Simulation summary

Cu2GeSe3 (Cc) / PET-MAD-S 1.6 (machine-learned potential) / mean atomic volume: 22 Å^3/atom; vs experiment: volume = 21.48 Å³/atom (293 K, diffraction)